DFT results

With GGA-PBEsol, we obtain for Mn3Ga (P63/mmc) (at 6 GPa) (remark: not the ground state) an average DOS within approximately ±0.2 eV of the Fermi level of 1.478 states/eV per atom, a spin polarization around the Fermi energy of 58.44 %, a maximum local spin moment of 0.975 μB, a magnetocrystalline anisotropy K per atom (K > 0 for an easy axis) of -0.161 meV atom⁻¹, a magnetocrystalline anisotropy constant K (K > 0 for an easy axis) of -2.339 MJ/m³ and an orbital moment of the most magnetic element of 0.002 μB. In experiments on Mn3Ga (D0_22, I4/mmm) at ambient pressure, the magnetic anisotropy constant is 1 MJ/m³ (298 K). In experiments on Mn3Ga (I4/mmm) at ambient pressure, the ordered moment is 2 μB (powder, for Mn, neutron diffraction).
With r2SCAN+D3(BJ), we obtain for VSn2Se6 (C2/m) (+3% uniaxial strain along [010]) a cell volume per atom of 24.4 Å3/atom.
With GGA-PBEsol, we obtain for IrTiO3 (R3c, #161) an average DOS within approximately ±0.2 eV of the Fermi level of 0.751 states/eV per atom, a spin polarization around the Fermi energy of 35.49 % and a maximum local spin moment of 0.421 μB.
With PET-OMAD-S+D3(BJ) (machine-learned potential), we obtain for Ga2STe2 (Imm2, #44) (+1.5% equibiaxial strain in (100)) a cell volume per atom of 26.6 Å3/atom.